First-principles data

Au2In2Ni3 (space group R-3m) was studied in HSE06 (remark: doubtful: it includes the strain energy of another functional's geometry), where its enthalpy of formation equals -0.07 eV/atom.
A neutral astatine vacancy defect (VAt) in AlAtSe (space group C2/m) (supercell size: 36 atoms, reference: pure elements) was studied in r2SCAN+D3(BJ) (remark: doubtful: it includes the strain energy of another functional's geometry), where its defect formation enthalpy ΔH_f equals 2.41 eV.
Within r²SCAN, Ba4ZrTa3O12 (space group R-3m) is found to have a calculated density of 7.717 g cm⁻³, a mean nearest-neighbour (NN) spacing of 2.175 Å, a lattice parameter a of 5.982 Å, a unit-cell edge length c of 28.64 Å and an average nearest-neighbor distance around Ta (CN = 6) of 2.054 Å.
Within HSEsol, a nitrogen atom occupying an oxygen lattice site (NO) (site 3 of 3) in CuO3Ti (space group P-1) (site fraction 1/18) (remark: doubtful) is found to have a theoretical max. energy gap near E_F of 1.693 eV.
A rubidium atom occupying a cesium lattice site (RbCs) in Cl6Cs2Th (space group Fm-3m) (site fraction 1/8) was studied in OFR2, where its theoretical max. energy gap near E_F equals 4.848 eV and its theoretical ε(lowest unoccupied) − ε(highest occupied) equals 4.848 eV.
Within PBEsol, C4HfNbTa2 (space group P-1) is found to have a density of electronic states g(E) within roughly 0.4 eV on either side of the Fermi level of 0.304 states/eV per atom.
Te2Ti6Zn (space group P-62m) was studied in PBEsol, where its min. optical phonon freq. at Γ (imag. as negative) equals 91.45 cm⁻¹.
A (11-20) thin film of CTaTiZn (with a thickness of about 9 Å, orientation given in the ordered crystal's own axes) was studied in r²SCAN, where its vacuum work function equals 3.22 eV.
Within PET-OMat-S (machine-learned potential), a zirconium atom occupying a niobium lattice site (ZrNb) (3-fold site) in C2GaNb3 (space group P6_3/mmc) (site fraction 1/24) is found to have a ΔE_sub of -0.55 eV.
Within PBEsol, the La6PtSe5 (010) surface (space group C2/m) (19.1 Å thick) is found to have a surface energy of 0.96 J/m².
As measured, undoped Lu2O7Si2 (C2/m) has an optical gap of 7.15 eV (10 K, exciton peak in synchrotron VUV luminescence excitation). A scandium atom occupying a lutetium lattice site (ScLu) in Lu2O7Si2 (space group C2/m) (with 16.7% scandium) was studied in r2SCAN0+SOC, where its theoretical max. energy gap near E_F equals 7.640 eV and its theoretical ε(lowest unoccupied) − ε(highest occupied) equals 7.640 eV.
Within PBEsol, the EuHg3 (0001) surface (space group P6_3/mmc) (5.0 Å thick) (remark: not the ground state; doubtful) is found to have a spin polarization near the Fermi level of 31.68 %.
Within HSE06, RbScTe2 (space group P6_3/mmc) is found to have an electron band mass of 0.58 m₀.
A sheet of Zr2TiSn2Se10 (space group C2/m) (1 layer) was studied in HSE06+D3, where its mean nearest-neighbour (NN) spacing equals 2.627 Å, its thickness between the outermost atoms equals 3.602 Å, its lattice parameter a equals 3.747 Å and its unit cell dimension b equals 32.54 Å.
Within TASK, a boron atom occupying a germanium lattice site (BGe) in GeO4Sr2 (space group P2_1/c) (site fraction 1/4) is found to have a net spin magnetisation per cell of 1 μ_B and a largest single-site spin moment (m_max) of 0.566 μ_B.
Cu2Ge (space group P4/nmm) was studied in HSE06, where its theoretical energy gap equals 0.00 eV.